{"compound": "AsMg6Sn", "space_group": "Amm2, #38", "system": "Ag_{Mg} center (next to 10 Mg and 2 Sn), 16.7% Ag", "method": "vdW-DF-cx", "DOS within ~0.4 eV of EF [states/eV per atom]": 0.324}
{"compound": "As4Sc3Th", "space_group": "Pm-3m, #221", "method": "DFT (PBEsol)", "DOS within ~0.4 eV of EF [states/eV per atom]": 0.303}
{"compound": "Cu3Se2", "space_group": "Cm", "method": "DFT (PBE)", "remark": "doubtful", "DOS within ~0.4 eV of EF [states/eV per atom]": 0.576}
{"compound": "MgAg", "space_group": "P3m1", "system": "neutral Mg vacancy (site 6 of 6), 48-atom cell", "method": "DFT (PBEsol)", "remark": "doubtful", "DOS within ~0.4 eV of EF [states/eV per atom]": 0.285}
{"compound": "Mo3S8Ta", "space_group": "Pmm2, #25", "system": "O_{i}× center, 24-atom cell", "method": "r2SCAN+D3(BJ)", "DOS within ~0.4 eV of EF [states/eV per atom]": 0.205}
{"compound": "CHf5N5Ta", "space_group": "P3m1, #156", "method": "r2SCAN meta-GGA", "DOS within ~0.4 eV of EF [states/eV per atom]": 0.271}
{"compound": "O'3-sodium nickel oxide", "space_group": "C2/m, #12", "system": "N_{O} center, 12.5% N", "method": "DFT (PBEsol)", "DOS within ~0.4 eV of EF [states/eV per atom]": 0.359, "DOS spin polarization near EF [%]": 79.49, "total spin moment ms of the cell [μB]": 3, "maximum atom-resolved spin moment [μB]": 0.695}
{"compound": "LiAg2Al", "space_group": "Fm-3m", "system": "neutral Li vacancy, 32-atom cell", "method": "r2SCAN meta-GGA", "remark": "doubtful", "DOS within ~0.4 eV of EF [states/eV per atom]": 0.283}
{"compound": "LaLuTe6", "system": "v_{Te}× center (next to 4 La and 1 Lu) in a sheet, 32-atom cell", "method": "PBE+D3", "remark": "doubtful", "DOS within ~0.4 eV of EF [states/eV per atom]": 0.251}
{"compound": "Ge3Ir4Si", "space_group": "R3, #146", "system": "Ga_{Si} center, 1 in 4", "method": "DFT (PBEsol)", "remark": "doubtful", "DOS within ~0.4 eV of EF [states/eV per atom]": 0.261}
{"compound": "FeNiP", "space_group": "P-62m, #189", "method": "revTPSS", "DOS within ~0.4 eV of EF [states/eV per atom]": 0.562, "DOS spin polarization near EF [%]": -49.78, "maximum atom-resolved spin moment [μB]": 1.361}
{"compound": "O4TiW", "space_group": "Pmma, #51", "method": "DFT (PBEsol)", "DOS within ~0.4 eV of EF [states/eV per atom]": 0.346}
{"compound": "GaAl5As2P4", "space_group": "Cm", "method": "DFT (PBE)", "DOS within ~0.4 eV of EF [states/eV per atom]": 0.222}
{"compound": "Ga4PbSi", "space_group": "R3m, #160", "method": "WC", "DOS within ~0.4 eV of EF [states/eV per atom]": 0.419}
{"compound": "iron triantimonide", "space_group": "Im-3, #204", "system": "Fe_{Sb}× center, 32-atom cell", "method": "DFT (PBE)", "DOS within ~0.4 eV of EF [states/eV per atom]": 0.794, "DOS spin polarization near EF [%]": -48.18, "total spin moment ms of the cell [μB]": 8.895, "maximum atom-resolved spin moment [μB]": 2.558}
{"compound": "manganese sulfide", "space_group": "Fm-3m, #225", "method": "DFT (PBE)", "remark": "not the ground state", "DOS within ~0.4 eV of EF [states/eV per atom]": 0.611, "DOS spin polarization near EF [%]": -19.29, "maximum atom-resolved spin moment [μB]": 3.882, "expt.": "ordered moment = 4.54 μB (for Mn, at 4.2 K, by neutron diffraction)"}
{"compound": "C3Ta2Zr", "space_group": "P-3m1, #164", "system": "B_{C} center (site 2 of 4), 1 in 18", "method": "r2SCAN meta-GGA", "DOS within ~0.4 eV of EF [states/eV per atom]": 0.260}
{"compound": "GeNbSi5W2", "space_group": "Cm, #8", "system": "Ge_{W}× center (next to 2 Ge and 8 Si), 27-atom cell", "method": "TPSS", "DOS within ~0.4 eV of EF [states/eV per atom]": 0.254}
{"compound": "C5Mo6", "space_group": "C2/m, #12", "method": "DFT-LDA", "DOS within ~0.4 eV of EF [states/eV per atom]": 0.579}
{"compound": "MnP-type platinum monogermanide", "space_group": "Pnma, #62", "method": "DFT (PBE)", "DOS within ~0.4 eV of EF [states/eV per atom]": 0.286}
{"compound": "Mo3N4Ti", "space_group": "P-6m2, #187", "method": "r2SCAN meta-GGA", "DOS within ~0.4 eV of EF [states/eV per atom]": 0.419}
{"compound": "HfTi2MoN2", "space_group": "C2", "method": "optB88-vdW", "DOS within ~0.4 eV of EF [states/eV per atom]": 0.612}
{"compound": "TiSnS4", "space_group": "C2/m", "system": "Ga substituting for Ti, 25% Ga", "method": "DFT (PBEsol)", "remark": "doubtful", "DOS within ~0.4 eV of EF [states/eV per atom]": 0.301}
{"compound": "tantalum carbide", "space_group": "F-43m, #216", "system": "B_{C} center, 1 in 16", "method": "DFT (PBEsol)", "DOS within ~0.4 eV of EF [states/eV per atom]": 0.378}
{"compound": "CGeSi4", "space_group": "P3m1, #156", "method": "optB86b-vdW", "DOS within ~0.4 eV of EF [states/eV per atom]": 0.124}
{"compound": "Ge2Si3C3Sn2", "space_group": "R3m", "system": "In substituting for Ge (site 2 of 2), 12.5% In", "method": "PBE+rVV10L", "DOS within ~0.4 eV of EF [states/eV per atom]": 0.120}
{"compound": "C2NbSi", "space_group": "P3m1, #156", "system": "N_{C} center (site 2 of 6), 1 in 18", "method": "r2SCAN meta-GGA", "DOS within ~0.4 eV of EF [states/eV per atom]": 0.363}
{"compound": "As5Ca2P", "space_group": "Cm, #8", "method": "r2SCAN meta-GGA", "DOS within ~0.4 eV of EF [states/eV per atom]": 0.070, "enthalpy of mixing ΔH_mix from the C2/m end members CaAs3 and CaP3 [meV per atom]": 7.425}
{"compound": "CoHfNiSi2", "space_group": "C2/m, #12", "system": "Zn_{Co} center, 1 in 6", "method": "DFT (PBEsol)", "DOS within ~0.4 eV of EF [states/eV per atom]": 0.563, "DOS spin polarization near EF [%]": -0.37, "maximum atom-resolved spin moment [μB]": 0.132}
{"compound": "HgKSb", "space_group": "P-6m2, #187", "method": "DFT (PBE)", "DOS within ~0.4 eV of EF [states/eV per atom]": 0.081}
{"compound": "GeSiW", "space_group": "I4mm, #107", "system": "Al_{Ge} center, 1 in 9", "method": "rev-vdW-DF2", "DOS within ~0.4 eV of EF [states/eV per atom]": 0.223}
{"compound": "C2Ge8SiSn", "space_group": "Cm, #8", "method": "DFT (PBEsol)", "DOS within ~0.4 eV of EF [states/eV per atom]": 0.101}